First-principles data

We ran rVV10 on ordered GeTe₀.₅Se₁.₅ (P-3m1, trigonal) and found that its calculated electronic band gap is 0.0 eV.
We ran vdW-DF2 on AuBS₂ (I-42d, tetragonal) and found that its calculated electronic band gap is 0.9 eV.
When Mg2BN2Br (C2/c) is calculated with LDA, the calculated electronic band gap is 3.2 eV.
When Al₂BAs₃ (P3m1, trigonal) (P = 1.5 GPa) is calculated with TASK, the calculated electronic band gap is 1.1 eV.
When FrLuO₂ (P6₃/mmc, hexagonal) is calculated with HSE03+SOC, the calculated electronic band gap is 3.5 eV.
When Sn₃NO₄F₃ (R3, rhombohedral) is calculated with HSE06, the calculated electronic band gap is 2.7 eV.
We ran PBEsol+SOC on CaCrF₆ (R-3, rhombohedral) and found that its calculated electronic band gap is 0.0 eV.
When ordered In₀.₅Ga₀.₅Sb (P4/nmm, tetragonal) is calculated with r2SCAN, the calculated electronic band gap is 0.0 eV. In experiments on In0.5Ga0.5Sb (alloy, F-43m), the band gap is 0.43 eV.
When scheelite-type LuVO4 (I41/a) is calculated with SCAN0, the calculated electronic band gap is 5.3 eV. As measured, LuVO4 (I41/amd) has a band gap of 3.8 eV (single crystal).
When InAl₃P₂SbAs (Amm2, orthorhombic) is calculated with HSE06, the calculated electronic band gap is 0.7 eV.
When YLuV2Se8 (I-4) is calculated with rSCAN, the calculated electronic band gap is 0.3 eV.
When Sc₂S₃ (P2₁/m, monoclinic) is calculated with r2SCAN+D3(BJ)-ATM, the calculated electronic band gap is 1.7 eV. Experiment gives Sc2S3 (Fddd) a band gap of 2.53 eV (powder, diffuse reflection spectroscopy).